Computed values

r²SCAN+rVV10 run on Cr6AlSi (P4/mmm) (remark: doubtful) finished: net magnetic moment μ = 0.6 μ_B/atom
DFT-PBEsol run on Ti3Si4C7 (R3m, no. 160), (10-10)-plane biaxial strain: +2% (remark: without LO-TO splitting) finished: highest Γ-point phonon frequency = 813 cm⁻¹
MACE-MPA-0 (machine-learned potential) run on Nb2Ni3 (Immm, no. 71), lattice parameters set to Nb2Pt3 values finished: lowest Γ-point phonon frequency excluding acoustic modes (imaginary reported as negative) = -36.53 cm⁻¹
M06-HF run on In2AlN3 (I-4m2, no. 119), (001)-plane biaxial strain: -0.75% finished: computed Eg^dir = 7.844 eV
DFT (r2SCAN) run on Hg2MgSSe2 (P3m1, no. 156) finished: E_form = -0.7 eV/atom
DFT-PBEsol run on CaRu2P2 (I4/mmm, no. 139) finished: bulk modulus = 125 GPa
HISS run on Pd3CuAg2O6 (P2/m, no. 10) finished: volume per atom = 13 Å3/atom
rVV10 run on GaIBr (C2/m, no. 12) finished: bulk modulus = 14 GPa
hybrid DFT (HSE06) run on Cd2MgZn3Se6 (P1, no. 1), lattice parameters set to Cd2MgZn3S6 values finished: computed Eg^dir = 2.713 eV
DFT-PBEsol run on Ru5Pt (P-6m2, no. 187) finished: E_form = 0.0 eV/atom
rev-vdW-DF2 run on La3PAs2 (Immm, no. 71) finished: mean density of states in a window of roughly ±0.2 eV centred on EF = 0.111 states/eV per atom
DFT-PBEsol run on NbAs (I41md, no. 109) (remark: without LO-TO splitting) finished: highest Γ-point phonon frequency = 271 cm⁻¹ [lab value: highest zone-centre phonon 268.2 cm⁻¹ (non-centrosymmetric body-centred tetragonal (NbAs type), single crystal, 300 K, polarized micro-Raman)]
DFT-PBEsol run on TaNbCo6 (Fm-3m), +2% biaxial strain in the (110) plane finished: EPC constant λ = 0.200, electron mean free path λ (300 K) = 8.292 nm
hybrid DFT (HSE06) run on Pt2Cu5Ni (I4/mmm, no. 139), (100)-plane biaxial strain: -2% finished: computed energy band gap = 0.0 eV
DFT (LDA) run on F (P63/m, no. 176), under 2 GPa finished: volume per atom = 11 Å3/atom
PET-MAD-S 1.6+D3(BJ) (machine-learned potential) run on In2Ga2STe3 (Pm, no. 6) finished: E_form = -0.5 eV/atom
hybrid DFT (HSE06) run on Sn2Ge2SeTe3 (R3m) finished: computed Eg^dir = 0.671 eV, harmonic average of the effective mass of holes over crystal directions = 0.310 m₀
DFT-PBEsol run on TaW2Ti (Imm2, no. 44) finished: mean density of states in a window of roughly ±0.2 eV centred on EF = 0.897 states/eV per atom, avg. Fermi velocity vF = 4.293 10⁵ m/s, Voigt–Reuss–Hill shear modulus = 81.64 GPa, E_Hill = 218.7 GPa, νH = 0.340, polycrystalline longitudinal sound velocity = 4.681 km s⁻¹
DFT (r2SCAN) run on KBrF6 (R-3, no. 148), lattice parameters set to KClF6 values finished: average nearest-neighbor distance = 1.998 Å, Br-site bond length averaged over the 6 nearest neighbours = 1.878 Å
DFT-PBEsol run on Pd3Zn (R-3m) finished: volume per atom = 14 Å3/atom
DFT (LDA) run on CaAl3Au4 (P4/mmm, no. 123), lattice parameters set to CaMg3Au4 values finished: mean density of states in a window of roughly ±0.2 eV centred on EF = 0.370 states/eV per atom
HSE06+D3(BJ) run on Sn2ZrSe6 (R-3, no. 148), (0001)-plane biaxial strain: -2.4% finished: volume per atom = 24 Å3/atom
HISS run on Z-phase TaCrN finished: bulk modulus = 348 GPa
PET-OMAD-S (machine-learned potential) run on HfIr2In (I4/mmm, no. 139) finished: lowest Γ-point phonon frequency excluding acoustic modes (imaginary reported as negative) = 118.5 cm⁻¹
r²SCAN+D3(BJ)-ATM run on Y6C3Se2S (C2/m, no. 12), (001)-plane biaxial strain: +0.5% finished: volume per atom = 20 Å3/atom
vdW-DF3-opt1 run on HfPbO4 (I41md) (remark: doubtful: it includes the strain energy of another functional's geometry) finished: mixing enthalpy with respect to P42/mnm PbO2 and P42/mnm HfO2 = 37.85 meV atom⁻¹
DFT (r2SCAN) run on Hf4Ge3C (Pm-3m, no. 221) finished: theoretical density = 10.89 g/cm3, average nearest-neighbor distance = 2.620 Å, lattice parameter a = 5.240 Å, C–neighbour distance averaged over the 6 closest atoms = 2.620 Å, Ge–neighbour distance averaged over the 6 closest atoms = 2.620 Å
N12 run on Cd2Zr2Zn (I4/mmm), on the lattice of Mg2Zr2Zn finished: computed energy band gap = 0.0 eV
DFT-PBEsol run on Zr3NbC2N2 (P-6m2) finished: mean density of states in a window of roughly ±0.2 eV centred on EF = 0.365 states/eV per atom, Voigt–Reuss–Hill shear modulus = 160.4 GPa, E_Hill = 400.4 GPa, C11 = 494.6 GPa, C12 = 152.9 GPa, C13 = 138.8 GPa
DFT (r2SCAN) run on CaMg5Ge2O2 (Imm2) finished: volume per atom = 16 Å3/atom
GFN1-xTB (tight binding) run on Mo3S5Se (P3m1) (remark: doubtful: it relaxed to a cell whose proportions differ from the given one's by over 8%) finished: CBM effective mass = 0.81 m₀
DFT-PBEsol run on CdSc3N (Pm-3m, no. 221) (remark: without LO-TO splitting) finished: highest Γ-point phonon frequency = 441 cm⁻¹